Computed values

Within hybrid DFT (HSE06), the (001) surface of Si (Ia-3) (10.0 Å film, hydrogen-capped) is found to have a calculated bandgap of 0.95 eV. As measured, bulk Si (Ia-3) has a band gap of 0.03 eV (far-infrared transmission).